Ti3VO8 (C2/m), neutral O vacancy (site 1 of 3), 36-atom cell, from the pure elements | DFT-PBE (remark: doubtful: it includes the strain energy of another functional's geometry) | defect formation energy 4.3 eV
wurtzite cadmium sulfide, neutral sulfur-site vacancy (V_{S}), in the sulfur-rich limit, using a cell of 36 atoms | PET-OMat-S (machine-learned potential) | defect formation energy 2.8 eV
Ge3Si3C2 (P3m1), neutral Si vacancy (site 1 of 3), 32-atom cell | DFT-PBE | density of states within about 0.4 eV of the Fermi level 0.188 states/eV per atom
YCd2 (P6/mmm) | DFT-PBE | volume 25 Å³ per atom [experiment: YCd2 (P-3m1): volume = 24.09 Å³/atom (diffraction)]
calcium oxide(110) surface, 6.8 Å slab | PBE+D3(BJ) | calculated smallest direct gap 2.238 eV [experiment: bulk CaO (Fm-3m): smallest direct gap = 7.08 eV (assigned to Γ though others put the least direct gap at X, at an unstated temperature)]
Hf2 N2 S1 (P3̄m1), carbon dopant on a nitrogen site (C_{N}), 25% C doping | PW91 (remark: doubtful: the moment doesn't fit the electron count, so bands are partly filled on this k-mesh) | net spin moment of the cell 0.593 μB | largest spin moment on one atom 0.122 μB
Mo1 Se2 Te2 W1 (P3m1), arsenic dopant on a tellurium site (As_{Te}) (next to 3 Mo), sublattice concentration 1/8 | PBE+D3(BJ) | lattice constant a 3.376 Å | lattice constant c 13.03 Å | mean distance from the doped site to its 3 nearest neighbours 2.576 Å | change in volume per atom -1.878 %
Ni1 Sn2 Zn1, film, in (101̄0) orientation,, ~7 Å thick, outermost Sn replaced by Ge | DFT-PBEsol | mean distance to the nearest neighbour 2.447 Å | height between the outermost atoms 4.717 Å | distance from a replaced site to the nearest atom of the rest of the film 2.375 Å
Co1 F6 Fe1 Na2 (C2/m) | DFT (LDA) | largest spin moment on one atom 3.690 μB
Mg1 P4 Rh6 (P6̄m2) | DFT-PBEsol | lattice constant a 6.993 Å | lattice constant c 3.519 Å [experiment: a = 7.029, c = 3.519 Å (diffraction)]
Al1 Ga1 O3 (P1), neutral oxygen-site vacancy (V_{O}) (site 4 of 6), vs. pure elements, 30 atoms/cell | DFT-PBEsol | defect formation energy 6.4 eV
rutile-type silica(110) surface, 15.0 Å slab | DFT-PBE | ionization potential 7.9 eV [experiment: SiO2 (amorphous): ionisation energy = 9.4 eV]
InGa3O6 (Cm), Pb substituting for Ga (site 2 of 3), 16.7% Pb | hybrid DFT (HSE06) (remark: doubtful: the moment doesn't fit the electron count, so bands are partly filled on this k-mesh) | calculated widest gap near the Fermi level 1.438 eV | calculated gap between filled and empty levels 0.000 eV | net spin moment of the cell 0.738 μB | largest spin moment on one atom 0.182 μB [experiment: (In0.25Ga0.75)2O3 (alloy): band gap = 4.55 eV (film)]
CuI (P3m1), sheet, 3 layers | hybrid DFT (HSE06) | calculated band gap 3.1 eV [experiment: bulk CuI (zincblende, F-43m): band gap = 3.1 eV]
B1 Co1 Ni1 (Ima2) | DFT-PBEsol (remark: doubtful) | spin polarisation near the Fermi level -26.19 %
S1 Sb2 Se1 Te1 (P2₁/m) | DFT-PBEsol | lowest optical phonon at the zone centre (negative if imaginary) 49.14 cm⁻¹
S4 Sn1 Ti1 (P2/m), isolated sheet, 3 monolayers | vdW-DF | cleavage energy 0.3 J/m²
NbGe2 (P3212), neutral Nb-on-Ge antisite, 27-atom cell, Ge-rich | DFT-PBE | defect formation energy 2.4 eV
titanium pyrophosphate (P2₁) | DFT-PBE | density 2.703 g/cm³ | mean distance to the nearest neighbour 1.578 Å | lattice constant a 4.920 Å | lattice constant b 8.163 Å | lattice constant c 7.021 Å | β of the conventional cell 104.9 ° [experiment: TiP2O7 (cubic, Pa-3): density = 3.106 g/cm³ (x-ray data)]
Fe3 Ni1 P2(100) surface (Pmn2₁), 5.3 Å slab | WC | work function 4.5 eV
L10 PdAu(110) surface (P4/mmm), 6.0 Å slab | EAM (force field) | surface energy 1.3 J/m²
palladium diselenide (Pbca), arsenic dopant on a selenium site (As_{Se}), sublattice concentration 1/16 | rVV10 | density of states within about 0.4 eV of the Fermi level 0.570 states/eV per atom
monoclinic lithium zirconate(010) surface, 4.5 Å slab | DFT-PBE | electron affinity 3.0 eV
Al1 Ga2 In1 O6 (P1) | HSE06@PBE | calculated widest gap near the Fermi level 3.688 eV | calculated gap between filled and empty levels 3.688 eV
Nb1 O3 Pb1 (Pm3̄m), gallium dopant on a lead site (Ga_{Pb}), sublattice concentration 1/8 | DFT (r2SCAN) | density of states within about 0.4 eV of the Fermi level 0.359 states/eV per atom
Mg3 O5 Zn2 (C2/m) | DFT (LDA) (remark: doubtful) | hole mass (harmonic mean over directions) 0.972 m_e
sodium borohydride(001) surface (P4₂/nmc), 11.6 Å slab | DFT (r2SCAN) | calculated band gap 6.5 eV
As4 Cs1 F13 (I4̄) | hybrid DFT (HSE06) | calculated widest gap near the Fermi level 6.875 eV | calculated gap between filled and empty levels 6.875 eV
barium iodide (P31m), neutral barium-site vacancy (V_{Ba}) (site 1 of 2), 27-atom host supercell | DFT (r2SCAN) | mean outward shift of the defect site's first shell of neighbours 0.037 Å | largest shift of a host atom 0.287 Å
C1 Ge1 Si2(112̄0) surface (R3m), 5.0 Å slab | PBE+D3(BJ) | work function 4.9 eV
Ge1 Ru2 Si1 (P4/mmm) | DFT-PBEsol | density of states within about 0.4 eV of the Fermi level 0.191 states/eV per atom
Ir1 O4 Rh1 (Cmmm), neutral iridium-site vacancy (V_{Ir}), 24-atom host supercell | DFT-PBEsol | density of states within about 0.4 eV of the Fermi level 0.624 states/eV per atom